Computed values

With B1WC, we obtain for AgAsSe (space group Pnma, no. 62) (remark: doubtful: the k-points may have missed a band edge, or a crossing of bands) a computed smallest direct gap of 0.184 eV.
With MACE-MPA-0 (machine-learned potential), we obtain for CoPdPt2N (space group P4/mmm, no. 123) a lowest q = 0 optical phonon frequency ν_opt (minus sign if imaginary) of -54.87 cm⁻¹.
With r2SCAN, we obtain for wolframite-type InVO4 (space group P2/c) a ρ of 5.766 g/cm³, a mean nearest-neighbour distance of 1.839 angstrom, a unit-cell edge length a of 4.745 angstrom, a unit-cell edge length b of 5.636 angstrom, a unit cell dimension c of 4.953 angstrom and an angle between the a and c axes of the conventional cell of 92.21 °. Experiment gives InVO4 (phase not stated) a density of 4.61 g/cm³ (crystalline phase).
Calculations on MgCuP (space group P63mc, no. 186) with LDA yield an incompressibility of 103 GPa.
With HSE12, we obtain for Nb4W (space group I4/m, no. 87) a mean density of states in a window of roughly ±0.2 eV centred on E_F of 0.873 states/eV per atom.
Calculations on Zn8SeTe7 (space group P3m1) (-2% biaxial strain in the (10-10) plane) with PET-OMAD-S (machine-learned potential) yield a strain energy of 6.308 meV atom⁻¹ and a mean in-plane stress (negative in compression) of -1.888 GPa.
With vdW-DF2, we obtain for ordered SnS0.4Se0.6 (space group I4/mmm, no. 139) (using the Pb5S2Se3 cell parameters) a computed smallest direct gap of 0.239 eV.
With HSE06+BSE, we obtain for AlB2N3 (space group Cm, no. 8) (-2% uniaxial deformation along [100]) a BSE refractive index at 589 nm of 2.335.
Calculations on K2ScSbS4 (space group P2/m, no. 10) with PBEsol yield an average electron effective mass of 0.81 m_e.
Calculations on FeCu2Pt (space group P4/mmm) with BEEF-vdW yield a mean density of states in a window of roughly ±0.4 eV centred on E_F of 0.794 states/eV per atom, an electron spin polarization in an energy window around E_F of -68.35 % and a maximum site-projected spin moment of 3.019 μB.
With MACE-MPA-0 (machine-learned potential), we obtain for Mg2Cu2AsP (space group Imma, no. 74) a G_VRH of 35.54 GPa, a polycrystalline Young's modulus (Hill) of 94.05 GPa, a maximum zone-centre phonon frequency ω_max of the modelled cell of 283.4 cm⁻¹, a ΔE_mix vs. P4/nmm MgCuAs and P4/nmm MgCuP of 5.409 meV atom⁻¹, an isotropic Poisson ratio (VRH) of 0.323 and a polycrystalline longitudinal sound velocity of 5.282 km/s.
With r2SCAN, we obtain for Pb2Ge2PAs3 (space group C2, no. 5) (using the Cd2Ge2PAs3 cell parameters) a mean density of states in a window of roughly ±0.2 eV centred on E_F of 0.131 states/eV per atom.
Calculations on V2CGe (space group R3m, no. 160) with SevenNet-0 (machine-learned potential) yield a mean atomic volume of 12 Å^3/atom.
Calculations on Sc3TlIn2Te6 (space group C2/m) with PBEsol yield a computed electronic band gap of 0.0 eV.
With MACE-MPA-0 (machine-learned potential), we obtain for BaIrGe2 (space group R-3m) a G_VRH of 21.17 GPa, a polycrystalline Young's modulus (Hill) of 58.24 GPa, a stiffness matrix element C11 of 137.5 GPa, a stiffness matrix element C12 of 78.49 GPa, a stiffness matrix element C13 of 44.36 GPa and a stiffness matrix element C33 of 108.2 GPa.
Calculations on CuMgPtSb (space group F-43m) with HSE06 yield an E_form of -0.4 eV/atom.
With PBEsol, we obtain for Sr2MnO2F2 (space group I4/mmm, no. 139) (remark: not the ground state) a stiffness matrix element C13 of 62.61 GPa, a stiffness matrix element C33 of 143.7 GPa, a stiffness matrix element C44 of 47.12 GPa, an isotropic Poisson ratio (VRH) of 0.263, a polycrystalline longitudinal sound velocity of 5.885 km/s and a polycrystalline transverse sound velocity of 3.336 km/s.
Calculations on Hf4AuGa (space group I422, no. 97) with AM05 yield a computed electronic band gap of 0.0 eV.
Calculations on LaOBr (space group P4/nmm) with r2SCAN yield a mean atomic volume of 22 Å^3/atom. When it is measured, the volume is 21.31 Å³/atom (diffraction).
Calculations on Zr2CuSn (space group P4/mmm, no. 123) with r2SCAN yield an E_form of -0.3 eV/atom.
With vdW-DF3-opt2, we obtain for rhombohedral Se (space group R-3) (at 4 GPa) a lowest q = 0 optical phonon frequency ν_opt (minus sign if imaginary) of 99.58 cm⁻¹.
With PET-OMAD-S (machine-learned potential), we obtain for BiScO3 (space group R3c, no. 161) a stiffness matrix element C44 of 43.14 GPa, a maximum zone-centre phonon frequency ω_max of the modelled cell of 641.8 cm⁻¹, an isotropic Poisson ratio (VRH) of 0.311, a polycrystalline longitudinal sound velocity of 4.688 km/s, a polycrystalline transverse sound velocity of 2.454 km/s and a Debye characteristic temperature from elastic data of 343.3 K.
With GW (G0W0@r2SCAN), we obtain for BaIn2P2 (space group P63/mmc, no. 194) a computed electronic band gap of 0.7 eV.
Calculations on MgZrAu2 (space group P63/mmc, no. 194) with PET-MAD-S 1.6 (machine-learned potential) yield a mean atomic volume of 19 Å^3/atom.